DFT results

Ba<sub>3</sub>ZrNb<sub>2</sub>O<sub>9</sub> (Cmmm, no. 65)
functional: r2SCAN
volume: 14 Å³ per atom

TiPt<sub>3</sub>SSe<sub>7</sub> (Pm, no. 6), at a pressure of 4 GPa
functional: r2SCAN+D3(BJ)
volume: 19 Å³ per atom

VTaC<sub>2</sub> (P4/mmm, no. 123)
functional: PBE
volume: 10 Å³ per atom

niobium dioxide (I4<sub>1</sub>/a, no. 88)
functional: MACE-MPA-0 (machine-learned potential)
volume: 12 Å³ per atom

FeNiB2 (Pmn21)
functional: PBE
volume: 8 Å³ per atom

ordered SnS<sub>0.5</sub>Se<sub>1.5</sub> (P3m1, no. 156)
functional: optB88-vdW
volume: 26 Å³ per atom

Ag<sub>2</sub>Hg (P-6m2, no. 187)
functional: PBE
volume: 20 Å³ per atom

ordered Ga<sub>0.8</sub>Al<sub>0.2</sub>P<sub>0.4</sub>As<sub>0.6</sub> (R3m, no. 160), +1% isotropic strain within the (0001) plane
functional: GFN1-xTB (tight binding)
volume: 23 Å³ per atom

strontium titanium oxide (P4mm, no. 99), at a pressure of 6 GPa
functional: rigid-ion Morse (force field)
volume: 12 Å³ per atom
experiment: SrTiO3 (Pm-3m) at ambient pressure: volume 11.91 Å³/atom (diffraction)

Ga8Se5S3 (P3m1), -1% biaxial strain in the (0001) plane
functional: PBE+D3(BJ)
volume: 23 Å³ per atom

Au<sub>2</sub>NiSn (Fm-3m, no. 225)
functional: rSCAN
volume: 17 Å³ per atom

Zr3Hf2S10 (I4/mmm), at 1.5 GPa
functional: PBE
volume: 20 Å³ per atom

Hg<sub>6</sub>S<sub>3</sub>SeTe<sub>2</sub> (P3m1, no. 156)
functional: PET-OMAD-S (machine-learned potential)
volume: 29 Å³ per atom

ordered Sn<sub>0.5</sub>Ge<sub>0.5</sub>Te (Pmn2<sub>1</sub>, no. 31), -0.75% isotropic strain within the (010) plane
functional: rVV10
volume: 32 Å³ per atom

ordered W<sub>0.5</sub>Mo<sub>0.5</sub>O<sub>3</sub> (Pmm2, no. 25), at a pressure of 20 GPa
functional: PET-MAD-S 1.6 (machine-learned potential)
volume: 13 Å³ per atom

ordered KBr<sub>0.75</sub>Cl<sub>0.25</sub> (Im-3m, no. 229)
functional: MACE-MPA-0 (machine-learned potential)
volume: 32 Å³ per atom

nickel chlorostannate (R3, no. 146)
functional: LDA
volume: 22 Å³ per atom

ordered Ga<sub>0.5</sub>In<sub>0.5</sub>N (R-3m, no. 166)
functional: r2SCAN
volume: 11 Å³ per atom

ordered Ge<sub>0.4</sub>Si<sub>0.6</sub> (C2/m, no. 12), -1% isotropic strain within the (001) plane
functional: PET-MAD-S 1.6 (machine-learned potential)
volume: 21 Å³ per atom

GdNb<sub>2</sub>Fe<sub>10</sub> (Immm, no. 71)
functional: PBE+U
volume: 14 Å³ per atom

aluminum nitride, +1% uniaxial deformation along [0001]
functional: PBEsol
volume: 11 Å³ per atom
experiment: unstrained AlN (P63mc): volume 10.43 Å³/atom (diffraction)

ordered W<sub>0.5</sub>Mo<sub>0.5</sub>Te<sub>2</sub> (P2<sub>1</sub>/m, no. 11), -1.2% uniaxial deformation along [010]
functional: PBE+D3(BJ)
volume: 24 Å³ per atom

Ba2SbTaO6 (P4/mmm), at 8 GPa
functional: r2SCAN
volume: 14 Å³ per atom

BaCaZr2O6 (Cmmm)
functional: SevenNet-0 (machine-learned potential)
volume: 15 Å³ per atom

Heusler FeCo<sub>2</sub>Ge
functional: r2SCAN
volume: 12 Å³ per atom

ThGa2 (I41/amd), -0.8% biaxial strain in the (001) plane
functional: r2SCAN
volume: 22 Å³ per atom
experiment: unstrained ThGa2 (I41/amd): volume 21.95 Å³/atom (diffraction)

NaCdVF<sub>6</sub> (P-31c, no. 163)
functional: PBE+U
volume: 14 Å³ per atom

SnSi3 (P-4m2)
functional: LAK
volume: 24 Å³ per atom

ordered AlSb<sub>0.25</sub>P<sub>0.75</sub> (P-43m, no. 215), +1% uniaxial deformation along [001]
functional: MACE-MPA-0+D3(BJ) (machine-learned potential)
volume: 22 Å³ per atom

ordered In<sub>0.5</sub>Al<sub>0.5</sub>P (P-4m2, no. 115), -3% uniaxial deformation along [001]
functional: PBEsol
volume: 23 Å³ per atom

zinc-blende gallium(III) nitride (F-43m, no. 216)
functional: WC
volume: 11 Å³ per atom
experiment: GaN (P63mc): volume 11.52 Å³/atom (diffraction)

ordered Mg<sub>0.25</sub>Zn<sub>0.75</sub>O (P3m1, no. 156), -1% isotropic strain within the (0001) plane
functional: r2SCAN
volume: 12 Å³ per atom